Calculated properties

Task: estimate the PBEsol result for O2 Sr1 (Cmmm) (pressure: 4 GPa).
Answer: cell volume per atom 13.5 Å3/atom
As measured, O2 Sr1 (I4/mmm) at ambient pressure has a volume of 13.76 Å³/atom (diffraction).

Q: What does GFN1-xTB (tight binding) give for As2 In3 P1 (Pmm2) (-2% equibiaxial strain in (001))?
A: The energy relative to the unstrained structure is 3.916 meV/atom and the mean in-plane stress (negative in compression) is -1.159 GPa.

Q: What does B3LYP+D3(BJ) give for zinc-blende CdTe (F-43m) (+3.6% uniaxial strain along [001])?
A: The calculated band gap is 1.79 eV.
Experiment gives unstrained CdTe (F-43m) a band gap of 1.44 eV.

Task: estimate the HSE06@PBE result for Al3 As5 In3 P1 (P3m1) (-3% equibiaxial strain in (0001)).
Answer: calculated band gap 1.23 eV

Q: What does r2SCAN give for NaBa3N (P63/mmc) (+4.5% shear strain between [0001] and [1-100])?
A: The D(E) averaged from about 0.2 eV below to about 0.2 eV above E_F is 0.680 states/eV per atom, the energy relative to the unstrained structure is 0.320 meV/atom and the shear stress is 0.058 GPa.

Q: What does PBE give for Au2 Ge1 S4 Zn1 (I-42m) (remark: doubtful: it includes the strain energy of another functional's geometry)?
A: The E_f is -0.20 eV/atom.

Q: What does LDA give for Co1 Fe2 Ni1 (Pmmm) (+2% equibiaxial strain in (001)) (remark: doubtful)?
A: The energy relative to the unstrained structure is 12.45 meV/atom.

Q: What does MACE-MPA-0 (machine-learned potential) give for Hf1 O6 Sr2 Ti1 (Amm2) ([100] axis strained uniaxially by -2.4%)?
A: The cell volume per atom is 13.3 Å3/atom.

Task: estimate the PET-MAD-S 1.6+D3(BJ) (machine-learned potential) result for CaSe2 (I4/mmm) (remark: without LO-TO splitting).
Answer: top zone-centre optical mode 247 cm-1

Q: What does HSE03 give for an isolated sheet of Se1 Te1 V1 (remark: doubtful: the run may have ended in a false, metastable or unconverged electronic or spin state)?
A: The net spin moment is 0.35 Bohr magnetons per atom.

Q: What does r2SCAN give for Cu3 Sc1 Se3 (R-3) (+3% biaxial (0001) strain at constant perpendicular cell length)?
A: The energy relative to the unstrained structure is 15.10 meV/atom and the mean in-plane stress (negative in compression) is 4.191 GPa.

Task: estimate the MACE-MPA-0 (machine-learned potential) result for In2Ga3As5 (I-4m2) (+0.75% uniaxial strain along [110]).
Answer: cell volume per atom 26.2 Å3/atom

Task: estimate the PET-OMAD-S (machine-learned potential) result for Hg2 Se1 Te3 Zn2 (R3m).
Answer: VRH shear modulus G 16.29 GPa, VRH-averaged elastic modulus E 43.71 GPa, C11 70.75 GPa, C12 33.46 GPa, C13 30.89 GPa and C33 82.77 GPa

Task: estimate the LDA result for inverse Heusler Fe2NiSi (pressure: 5 GPa).
Answer: net spin moment 1.00 Bohr magnetons per atom
In the lab, Fe2NiSi (inverse Heusler, Hg2CuTi type, F-43m) at ambient pressure shows a saturation moment per atom of 1.025 μB (SQUID magnetometry).

Task: estimate the PBE result for VO (I4/mmm) (at 2 GPa).
Answer: change in cell volume -1.080 %

Task: estimate the AM05 result for O2 Ti1 (P3221).
Answer: average electron effective mass 1.14 m₀
In experiments on O2 Ti1 (anatase, I41/amd), the electron mass is 1 m_e (single crystal).

Task: estimate the PET-OMAD-S (machine-learned potential) result for Ta2TiC3 (P-3m1) (+3% uniaxial strain along [0001]).
Answer: cell volume per atom 10.7 Å3/atom

Q: What does PBEsol give for Al1 As1?
A: The cell volume per atom is 22.9 Å3/atom.
When it is measured, the volume is 22.67 Å³/atom (diffraction).

Q: What does MS2 give for C1 Ge1 Si1 Sn1 (P3m1) (remark: doubtful: it includes the strain energy of another functional's geometry)?
A: The E_f is 0.44 eV/atom.

Task: estimate the PET-OMAD-S (machine-learned potential) result for W2MoGeSi5 (Cm) (+1% biaxial strain in the (001) plane).
Answer: energy relative to the unstrained structure 4.296 meV/atom and mean in-plane stress (negative in compression) 4.921 GPa

Q: What does PBE give for Al2 As1 B1 N4 (Pm)?
A: The cell volume per atom is 9.8 Å3/atom.

Q: What does LDA give for ZnAl2O4 spinel (+1.2% equibiaxial strain in (001))?
A: The average electron effective mass is 0.35 m₀.

Q: What does PBE give for Mg3 S3 Se1 Zn1 (Pmm2) (-3% equibiaxial strain in (001))?
A: The average electron effective mass is 0.23 m₀.

Task: estimate the GFN1-xTB (tight binding) result for C6 Ge1 Si5 (P3m1) (same cell size and shape as SnSi5C6).
Answer: bulk modulus B 188 GPa